compound & symmetry & case & functional & remark & result & experiment \\
\hline
TiSi & - & (100) film, about 11 Å thick, with Zr for the outermost Ti & DFT (PBEsol) & - & mean distance to the closest neighbouring atom 2.647 Å; thickness excluding van der Waals radii 9.433 Å; distance from a substituted site to the nearest host atom in the film 2.734 Å & - \\
Ga8Se5S3 & - & sheet & DFT (PBEsol) & - & lattice parameter a 3.691 Å; b-axis lattice constant 12.77 Å; thickness excluding van der Waals radii 4.891 Å & - \\
rock-salt NZr(110) & Fm$\bar{3}$m, No. 225 & 11.4-Å-thick slab & WC & - & density of states N(E) averaged over approximately E$_F$ ± 0.2 eV 0.415 states/eV per atom & - \\
ordered In$_{0.5}$Ga$_{0.25}$Al$_{0.25}$Sb$_{0.75}$As$_{0.25}$ & Cm, No. 8 & - & r2SCAN meta-GGA & doubtful: it includes the strain energy of another functional's geometry & enthalpy of mixing ΔH$_{mix}$ from the Cm end members In$_2$GaAlSb$_4$ and In$_2$GaAlAs$_4$ 4.146 meV atom⁻¹ & - \\
BaCaSn2O6 & Fm-3m & - & MACE-MPA-0 (machine-learned potential) & - & heat of formation -2.27 eV atom⁻¹ & - \\
ordered Zn$_{0.5}$Cd$_{0.5}$Se & R3m, No. 160 & - & DFT (PBEsol) & - & atomic volume 25.2 Å³ per atom & - \\
Ge3Si & P63mc & (10-10) surface, 10.3 Å film, hydrogen-capped & DFT (PBEsol) & - & CBM depth below vacuum 3.69 eV & - \\
α-GeS & - & 2D sheet, 1 monolayer & DFT-LDA & - & CBM depth below vacuum 3.57 eV & GeS (Pnma): electron affinity = 4.11 eV (photoemission ionisation energy minus band gap) \\
AsB$_2$N & C2/m, No. 12 & O$_{\mathrm{N}}$ defect, 25% O-doped, at a (010) biaxial strain of +3% (ordered structure's axes) & PBEsol+D3(BJ) & doubtful: the k-mesh, or the interpolation on it, may be too coarse & density of states N(E) averaged over approximately E$_F$ ± 0.4 eV 0.109 states/eV per atom & - \\
TiMoCS & P-6m2 & (11-20) surface, 4.8 Å film & PET-OMat-S (machine-learned potential) & - & surface energy per unit area 1.66 J/m^2 & - \\
orthorhombic tridymite (O$_2$Si) & C222$_1$, No. 20 & (110) facet, 13.2-Å-thick slab & HSE06@PBE & - & computed minimum direct band gap 3.502 eV & bulk O2Si (P42/mnm): optical gap = 8.75 eV (single crystal, 290 K, optical absorption threshold) \\
CoFeP$_2$S$_6$ & C2, No. 5 & 2D sheet, 1 monolayer & rev-vdW-DF2 & - & mean distance to the closest neighbouring atom 2.111 Å; thickness excluding van der Waals radii 3.251 Å; lattice parameter a 5.812 Å; b-axis lattice constant 10.02 Å & - \\